{"compound": "perovskite CdSnO3", "system": "temperature: 300, bands: hse06, carriers: electrons, doping: 19", "method": "strained cells' stresses (r²SCAN)", "longitudinal modulus, as AMSET was given it [GPa]": 296}
{"compound": "Ca2Al3Si5", "space_group": "Pm, No. 6", "method": "r2SCAN meta-GGA", "density [g/cm³]": 2.42, "energy above competing phases [meV/atom]": 68, "cohesive energy [eV/atom]": 4.09, "states at Fermi level [per eV per atom]": 0.18}
{"compound": "Hg3CdO4", "space_group": "P-43m", "method": "HSEsol", "calculated band gap [eV]": 0.0}
{"compound": "Ag2HgSiTe4", "space_group": "Pc", "method": "HSE06 hybrid DFT", "calculated band gap [eV]": 1.1}
{"compound": "Cu3HfTa3O11", "space_group": "Cc", "method": "r²SCAN+U", "volume [Å³/atom]": 12}
{"compound": "TaCu3Po4", "space_group": "P-42m", "method": "HSE06 hybrid DFT", "calculated least direct gap [eV]": 0.83}
{"compound": "BaO", "space_group": "P63/mmc, No. 194", "method": "r2SCAN meta-GGA", "density [g/cm³]": 5.12, "energy above competing phases [meV/atom]": 42, "cohesive energy [eV/atom]": 5.16, "observed": "BaO (Fm-3m): cohesive energy 5.04 eV per atom (with the zero-point motion left in, extrapolated to 0 K, from enthalpies of formation and atomisation); BaO (halite, Fm-3m): density 6.09 g/cm³ (calculated from molar volume)"}
{"compound": "Pb2AsS", "space_group": "R-3m, No. 166", "method": "r²SCAN+rVV10", "bulk modulus [GPa]": 60}
{"compound": "Ca3Ta4Nb2O12", "space_group": "Pmm2, No. 25", "method": "r2SCAN meta-GGA", "bulk modulus [GPa]": 172}
{"compound": "TiNiSb", "space_group": "P63mc, No. 186", "method": "r²SCAN+rVV10, from the Fermi surface", "mean plasma frequency [eV]": 1.14}
{"compound": "Fe7Co2(11-21)", "space_group": "P-3m1, No. 164", "method": "r2SCAN meta-GGA", "surface energy [J/m2]": 2.8}
{"compound": "SeO2", "space_group": "P21, No. 4", "method": "r²SCAN+rVV10", "net moment [μB/atom]": 0.0}
{"compound": "AcTaO4", "space_group": "P21/c", "method": "r2SCAN meta-GGA", "energy of formation [eV/atom]": -3.5}
{"compound": "ZnTa2O6", "space_group": "R3, No. 146", "method": "r²SCANh", "static permittivity": 51, "observed": "ZnTa2O6 (Pbcn): static permittivity 37.6 (ceramic, microwave frequency)"}
{"compound": "TiTa5B12", "space_group": "P6/mmm, No. 191", "method": "r2SCAN meta-GGA", "net moment [μB/atom]": 0.0}
{"compound": "ordered K0.125Na0.375Li0.5O", "space_group": "P-3m1, No. 164", "method": "DD-r²SCANH", "calculated band gap [eV]": 6.1}
{"compound": "Ac4IrCSeI", "space_group": "P3m1, No. 156", "method": "r2SCAN meta-GGA", "density [g/cm³]": 8.62, "energy above competing phases [meV/atom]": 89, "cohesive energy [eV/atom]": 5.21, "states at Fermi level [per eV per atom]": 0.30}
{"compound": "PdAuTlPb", "space_group": "P3m1, No. 156", "method": "DFT (PBEsol)", "net moment [μB/atom]": 0.0}
{"compound": "LiNb3O8", "space_group": "C2/c, No. 15", "method": "HSE06 hybrid DFT", "calculated least direct gap [eV]": 4.54, "calculated band gap with spin-orbit coupling [eV]": 4.46, "density [g/cm³]": 5.00, "energy above competing phases [meV/atom]": -1, "observed": "LiNb3O8 (P21/c): band gap 3.76 eV (powder, diffuse reflectance), band gap 3.71 eV (powder, diffuse reflectance)"}
{"compound": "BaRu3Ge2", "space_group": "P6/mmm, No. 191", "method": "r2SCAN meta-GGA", "bulk modulus [GPa]": 143}
{"compound": "MgMn2Se2S", "space_group": "P3m1", "system": "temperature: 300", "method": "HSE06 hybrid DFT", "remark": "without scattering by spins", "lattice thermal conductivity in its best direction at 300 K by the Boltzmann equation in HSE06 [W/(m K)]": 9.75, "mean lattice thermal conductivity with one isotope of each element at 300 K by the Boltzmann equation in HSE06 [W/(m K)]": 8.62, "lattice thermal conductivity along a at 300 K by the Boltzmann equation in HSE06 [W/(m K)]": 9.75, "lattice thermal conductivity along b at 300 K by the Boltzmann equation in HSE06 [W/(m K)]": 9.75, "lattice thermal conductivity along c at 300 K by the Boltzmann equation in HSE06 [W/(m K)]": 5.82}
{"compound": "Na2Ba2O", "space_group": "P63/mmc", "method": "r2SCAN meta-GGA", "width of the clear window above the lowest plasmon [eV]": 0.48, "width of the hyperbolic range of photon energy [eV]": 0.00, "chroma C*": 6, "lightness L*": 78, "redness a*": 2, "yellowness b*": 6}
{"compound": "Mg3InSb5Se6S6", "space_group": "Cm", "system": "(101) surface", "method": "r2SCAN meta-GGA", "surface energy [J/m2]": 0.2}
{"compound": "FeSb2", "space_group": "Pnnm", "method": "r2SCAN meta-GGA", "density [g/cm³]": 7.87, "energy above competing phases [meV/atom]": 74, "cohesive energy [eV/atom]": 3.18, "states at Fermi level [per eV per atom]": 0.17, "observed": "density 8.27 g/cm³ (marcasite, from X-ray cell)"}
{"compound": "CdBeAuInTe4", "space_group": "I-4, No. 82", "method": "a learned potential, harmonic, on a structure that the potential relaxed and DFT didn't", "zero-point energy by a learned potential [meV per atom]": 27.3}
{"compound": "Ta8MoGa2Sn(010)", "space_group": "Cccm, No. 66", "method": "r2SCAN meta-GGA", "surface energy [J/m2]": 2.0}
{"compound": "CsNiO2", "space_group": "P1", "method": "r²SCAN+U", "energy of formation [eV/atom]": -1.2}
{"compound": "HfI", "space_group": "P4/nmm, No. 129", "method": "r²SCAN+D4", "highest plasma frequency of any direction [eV]": 1.78, "resistivity times mean free path [10⁻¹⁶ Ω m²]": 51.8, "resistivity times mean free path, along the best axis [10⁻¹⁶ Ω m²]": 47.1, "resistivity times mean free path, along the worst axis [10⁻¹⁶ Ω m²]": 64.4}
{"compound": "ZrTe3", "space_group": "Cmcm", "method": "r²SCAN+D4, from the optical spectrum", "plasma energy of the free electrons [eV]": 4.69}
{"compound": "K2NiF4-type Ba2RuO4(001)", "space_group": "I4/mmm, No. 139", "method": "r2SCAN meta-GGA", "work function [eV]": 1.8}
{"compound": "CuAu2TaTeSe3", "space_group": "Cm, No. 8", "method": "r2SCAN meta-GGA", "calculated band gap [eV]": 1.0}
{"compound": "Zn3Ti4N7", "space_group": "R3", "system": "(11-20) surface", "method": "r2SCAN meta-GGA", "surface energy [J/m2]": 1.5}